Simulation summary

compound	space group	functional	result	experiment
Y2InAlS6	R3	MACE-MPA-0+D3(BJ) (machine-learned potential)	elastic modulus C<sub>44</sub> 20.21 GPa; Poisson's ratio from the Hill-averaged bulk and shear moduli 0.371; aggregate compressional wave velocity V<sub>P</sub> 5.149 km s⁻¹; v<sub>t</sub> (polycrystal) 2.332 km s⁻¹; θ<sub>D</sub> from elastic constants 280.2 K	-
lithium niobate-type MgTiO<sub>3</sub>	-	PET-OMAD-S (machine-learned potential)	elastic modulus C<sub>44</sub> 69.34 GPa; Poisson's ratio from the Hill-averaged bulk and shear moduli 0.299; aggregate compressional wave velocity V<sub>P</sub> 8.288 km s⁻¹; v<sub>t</sub> (polycrystal) 4.440 km s⁻¹; θ<sub>D</sub> from elastic constants 682.0 K	MgTiO3 (R-3): Debye temperature = 687 K (from elastic constants, from the density and sound velocities measured by Liebermann); MgTiO3 (ilmenite structure, R-3): longitudinal speed of sound = 8.38 km/s (polycrystal), transverse speed of sound = 4.49 km/s (polycrystal)
Sc<sub>2</sub>RuIr	P4/mmm, no. 123	HSE06 hybrid DFT	elastic modulus C<sub>44</sub> 75.24 GPa; Poisson's ratio from the Hill-averaged bulk and shear moduli 0.284; aggregate compressional wave velocity V<sub>P</sub> 5.385 km s⁻¹; v<sub>t</sub> (polycrystal) 2.957 km s⁻¹; θ<sub>D</sub> from elastic constants 387.1 K	-
RuRh	P-6m2, no. 187	PET-OMAD-S (machine-learned potential)	elastic modulus C<sub>44</sub> 140.6 GPa; Poisson's ratio from the Hill-averaged bulk and shear moduli 0.280; aggregate compressional wave velocity V<sub>P</sub> 6.434 km s⁻¹; v<sub>t</sub> (polycrystal) 3.560 km s⁻¹; θ<sub>D</sub> from elastic constants 497.4 K	-
CaAuHg<sub>3</sub>	I4mm, no. 107	PET-OMat-S (machine-learned potential)	elastic modulus C<sub>44</sub> 11.29 GPa; Poisson's ratio from the Hill-averaged bulk and shear moduli 0.417	-
MgLaCuAu	R3m, no. 160	PET-MAD-S 1.6 (machine-learned potential)	elastic modulus C<sub>44</sub> 22.17 GPa; Poisson's ratio from the Hill-averaged bulk and shear moduli 0.353; aggregate compressional wave velocity V<sub>P</sub> 3.477 km s⁻¹; v<sub>t</sub> (polycrystal) 1.656 km s⁻¹; θ<sub>D</sub> from elastic constants 197.4 K	-
Si<sub>5</sub>Sn	P3m1, no. 156	DFT (PBEsol)	elastic modulus C<sub>44</sub> 43.17 GPa; Poisson's ratio from the Hill-averaged bulk and shear moduli 0.263; Vickers hardness H<sub>V</sub> from an empirical formula 6.718 GPa; aggregate compressional wave velocity V<sub>P</sub> 6.535 km s⁻¹; v<sub>t</sub> (polycrystal) 3.708 km s⁻¹; θ<sub>D</sub> from elastic constants 437.0 K	-
Ga<sub>5</sub>NP<sub>3</sub>As	R3m, no. 160	DFT (PBEsol)	elastic modulus C<sub>44</sub> 44.36 GPa; Poisson's ratio from the Hill-averaged bulk and shear moduli 0.276; Vickers hardness H<sub>V</sub> from an empirical formula 6.992 GPa; aggregate compressional wave velocity V<sub>P</sub> 5.653 km s⁻¹; v<sub>t</sub> (polycrystal) 3.144 km s⁻¹; θ<sub>D</sub> from elastic constants 392.0 K	-
NaZr2AsTe2	R-3m	MACE-MPA-0 (machine-learned potential)	elastic modulus C<sub>44</sub> 25.48 GPa; Poisson's ratio from the Hill-averaged bulk and shear moduli 0.272; aggregate compressional wave velocity V<sub>P</sub> 3.689 km s⁻¹; v<sub>t</sub> (polycrystal) 2.063 km s⁻¹; θ<sub>D</sub> from elastic constants 232.4 K	-
MgCd2ZnSe4	P-42m	PET-OMat-S (machine-learned potential)	elastic modulus C<sub>44</sub> 25.93 GPa; Poisson's ratio from the Hill-averaged bulk and shear moduli 0.325; aggregate compressional wave velocity V<sub>P</sub> 3.870 km s⁻¹; v<sub>t</sub> (polycrystal) 1.970 km s⁻¹; θ<sub>D</sub> from elastic constants 217.8 K	-
Ti2VAu	P4/mmm	SevenNet-0 (machine-learned potential)	elastic modulus C<sub>44</sub> 40.71 GPa; Poisson's ratio from the Hill-averaged bulk and shear moduli 0.383; aggregate compressional wave velocity V<sub>P</sub> 4.351 km s⁻¹; v<sub>t</sub> (polycrystal) 1.898 km s⁻¹; θ<sub>D</sub> from elastic constants 252.2 K	-
In<sub>4</sub>PAsSb<sub>2</sub>	R3m, no. 160	DFT (PBEsol)	elastic modulus C<sub>44</sub> 20.62 GPa; Poisson's ratio from the Hill-averaged bulk and shear moduli 0.302; Vickers hardness H<sub>V</sub> from an empirical formula 3.412 GPa; aggregate compressional wave velocity V<sub>P</sub> 3.813 km s⁻¹; v<sub>t</sub> (polycrystal) 2.029 km s⁻¹; θ<sub>D</sub> from elastic constants 215.8 K	-
In<sub>2</sub>LuAlS<sub>6</sub>	R3, no. 146	MACE-MPA-0 (machine-learned potential)	elastic modulus C<sub>44</sub> 29.65 GPa; Poisson's ratio from the Hill-averaged bulk and shear moduli 0.327; aggregate compressional wave velocity V<sub>P</sub> 4.937 km s⁻¹; v<sub>t</sub> (polycrystal) 2.501 km s⁻¹; θ<sub>D</sub> from elastic constants 300.3 K	-
SrAu<sub>4</sub>P<sub>2</sub>	R-3m, no. 166	PET-OMat-S (machine-learned potential)	elastic modulus C<sub>44</sub> 10.44 GPa; Poisson's ratio from the Hill-averaged bulk and shear moduli 0.413; aggregate compressional wave velocity V<sub>P</sub> 2.967 km s⁻¹; v<sub>t</sub> (polycrystal) 1.145 km s⁻¹; θ<sub>D</sub> from elastic constants 141.7 K	-
KCdI<sub>2</sub>Br	P4/mmm, no. 123	PET-MAD-S 1.6 (machine-learned potential)	elastic modulus C<sub>44</sub> 9.11 GPa; Poisson's ratio from the Hill-averaged bulk and shear moduli 0.296; aggregate compressional wave velocity V<sub>P</sub> 3.000 km s⁻¹; v<sub>t</sub> (polycrystal) 1.614 km s⁻¹; θ<sub>D</sub> from elastic constants 159.0 K	-
AuInSn	P6<sub>3</sub>mc, no. 186	PET-OMat-S (machine-learned potential)	elastic modulus C<sub>44</sub> 10.99 GPa; Poisson's ratio from the Hill-averaged bulk and shear moduli 0.425; aggregate compressional wave velocity V<sub>P</sub> 2.465 km s⁻¹; v<sub>t</sub> (polycrystal) 0.892 km s⁻¹; θ<sub>D</sub> from elastic constants 102.5 K	-
TiPd<sub>2</sub>In	Fm-3m, no. 225	DFT (PBEsol)	elastic modulus C<sub>44</sub> 70.70 GPa; Poisson's ratio from the Hill-averaged bulk and shear moduli 0.411	-
ZrNiZnAl	P-6m2, no. 187	SevenNet-0 (machine-learned potential)	elastic modulus C<sub>44</sub> 37.67 GPa; Poisson's ratio from the Hill-averaged bulk and shear moduli 0.388; aggregate compressional wave velocity V<sub>P</sub> 5.346 km s⁻¹; v<sub>t</sub> (polycrystal) 2.287 km s⁻¹; θ<sub>D</sub> from elastic constants 306.9 K	-
PbGe<sub>4</sub>C	P3m1, no. 156	PET-MAD-S 1.6 (machine-learned potential)	elastic modulus C<sub>44</sub> 4.71 GPa; Poisson's ratio from the Hill-averaged bulk and shear moduli 0.343	-
TiNbAgAl<sub>5</sub>	P4/mmm, no. 123	PET-OMat-S (machine-learned potential)	elastic modulus C<sub>44</sub> 64.16 GPa; Poisson's ratio from the Hill-averaged bulk and shear moduli 0.255; aggregate compressional wave velocity V<sub>P</sub> 6.439 km s⁻¹; v<sub>t</sub> (polycrystal) 3.694 km s⁻¹; θ<sub>D</sub> from elastic constants 480.1 K	-
HfNb<sub>2</sub>Si<sub>2</sub>C<sub>5</sub>	R3m, no. 160	PET-OMat-S (machine-learned potential)	elastic modulus C<sub>44</sub> 20.83 GPa; Poisson's ratio from the Hill-averaged bulk and shear moduli 0.369	-
HgGaBr	P3m1, no. 156	r2SCAN+rVV10	elastic modulus C<sub>44</sub> 12.64 GPa; Poisson's ratio from the Hill-averaged bulk and shear moduli 0.350; aggregate compressional wave velocity V<sub>P</sub> 2.081 km s⁻¹; v<sub>t</sub> (polycrystal) 0.999 km s⁻¹; θ<sub>D</sub> from elastic constants 109.4 K	-
LiIn<sub>2</sub>AsTe<sub>2</sub>	I-4m2, no. 119	PET-OMAD-S (machine-learned potential)	elastic modulus C<sub>44</sub> 17.78 GPa; Poisson's ratio from the Hill-averaged bulk and shear moduli 0.302; aggregate compressional wave velocity V<sub>P</sub> 3.267 km s⁻¹; v<sub>t</sub> (polycrystal) 1.740 km s⁻¹; θ<sub>D</sub> from elastic constants 184.7 K	-
Ga5AlAs2Sb4	P3m1	PET-OMAD-S (machine-learned potential)	elastic modulus C<sub>44</sub> 25.53 GPa; Poisson's ratio from the Hill-averaged bulk and shear moduli 0.268; Vickers hardness H<sub>V</sub> from an empirical formula 4.317 GPa; aggregate compressional wave velocity V<sub>P</sub> 4.144 km s⁻¹; v<sub>t</sub> (polycrystal) 2.333 km s⁻¹; θ<sub>D</sub> from elastic constants 258.6 K	-